First-principles data

compound & symmetry & system & theory & cell volume per atom [A^3/atom] & experiment \\
\hline
CoNi2Ge6 & Immm & - & PET-OMat-S (machine-learned potential) & 15.3 & - \\
NaLiTe2 & P3m1 & - & r²SCAN & 29.1 & - \\
fluorite-type NiSi$_2$ & - & uniaxial [110] strain of -2% & GFN1-xTB (tight binding) & 15.2 & unstrained NiSi2 (Fm-3m): volume = 13.17 Å³/atom (diffraction) \\
ordered Hf$_{0.5}$Ti$_{1.5}$N & Amm2 & (010) biaxial strain, ε = +1% & GGA-PBEsol & 13.0 & - \\